DFT results

According to HSE06 hybrid DFT, full-Heusler TaFe2Al (space group No. 225) has a calculated band gap Eg of 1.79 eV.
According to PBE+rVV10L, TiB (space group Pnma) has an average DOS within approximately ±0.2 eV of the Fermi level of 0.489 states/eV per atom.
At the DFT (PBE) level, Pd3Ni3Sn2 (space group Pmm2) shows a formation energy from the elements of -0.17 eV/atom.
According to PBE+U, SrTlV2F11 (space group No. 87) has a volume per atom of 14.9 Å³ per atom.
According to DFT (PBEsol), ZnMn2Se4 (space group No. 227) (-1% biaxial strain in the (001) plane) has a net magnetization of 1.05 μB/atom.
According to r2SCAN meta-GGA, SnGeO4 (space group C2/m) has an effective mass of electrons of 0.42 m_0.
At the DFT-LDA level, Ba2LaFe3O9 (space group No. 164) (at 2.5 GPa) shows a volume per atom of 11.1 Å³ per atom.
According to DFT (PBEsol), LaLi2In (space group No. 225) (at 2 GPa) has a minimum optical phonon frequency ω_min at the Γ point (imaginary modes negative) of 102.1 cm^-1.
At the DFT-LDA level, LaYAl2O6 (space group No. 123) shows a formation energy from the elements of -3.66 eV/atom.
At the mBJ level, NaY2FeO6 (space group No. 148) (+3% uniaxial strain along [0001], other dimensions held) (remark: doubtful) shows a mh* (harmonic average over directions) of 1.302 m_0.
According to DFT (PBEsol), GeSi11 (space group No. 21) has a formation energy from the elements of 0.19 eV/atom.
At the MACE-MPA-0+D3(BJ) (machine-learned potential) level, vacancy-ordered double perovskite Cs2SnCl6 shows a volume per atom of 31.2 Å³ per atom. When it is measured, the volume is 30.77 Å³/atom (diffraction).
At the DFT (PBEsol) level, PtCo3Si4 (space group No. 38) (+1.12% shear strain between [100] and [001]) shows an average DOS within approximately ±0.2 eV of the Fermi level of 0.588 states/eV per atom, a spin polarisation near the Fermi level of -29.79 %, a largest local spin magnetic moment μ_spin of 0.446 μ_B, an elastic strain energy of 0.557 meV/atom and a shear stress of 1.362 GPa.
According to DFT (PBEsol), ZrGeN2 (space group No. 123) (remark: without LO-TO splitting) has a highest Γ-point phonon frequency of 457 cm^-1.
According to PET-OMat-S (machine-learned potential), CoNi2Al (space group No. 160) has a bulk elastic modulus of 163 GPa.
At the DFT (PBEsol) level, Ag2Sc2TeSe3 (space group No. 42) shows a calculated direct gap Eg,dir of 1.248 eV.
At the DFT (PBE) level, Ir3AgCu4Al8 (space group No. 8) shows an average DOS within approximately ±0.4 eV of the Fermi level of 0.310 states/eV per atom.
At the DFT (PBEsol) level, AgCu2Al (space group F-43m) shows an average DOS within approximately ±0.2 eV of the Fermi level of 0.264 states/eV per atom and an average electron speed at the Fermi level of 12.41 10⁵ m/s.
At the LAK level, Pb2MgIrO6 (space group No. 225) (remark: doubtful: it includes the strain energy of another functional's geometry) shows a formation energy from the elements of -1.52 eV/atom.
According to DFT (PBE), ZrTiSi4 (space group No. 38) (+3% biaxial strain in the (001) plane) has an average DOS within approximately ±0.2 eV of the Fermi level of 0.280 states/eV per atom.
At the DFT (PBEsol) level, MgPb3S2Se2 (space group Cm) shows an effective mass of electrons of 0.22 m_0.
According to r2SCAN+D3(BJ), WC-type MoN (space group No. 187) has an average DOS within approximately ±0.2 eV of the Fermi level of 0.527 states/eV per atom, an average electron speed at the Fermi level of 6.517 10⁵ m/s and an E − E(P63/mmc) of 92.95 meV/atom.
According to DFT (PBE), AgGa2 (space group No. 123) has an average DOS within approximately ±0.2 eV of the Fermi level of 0.343 states/eV per atom and an average electron speed at the Fermi level of 9.685 10⁵ m/s.
At the DFT (PBE) level, WCrO4 (space group No. 65) (+1.5% uniaxial strain along [001]) shows a volume per atom of 10.8 Å³ per atom.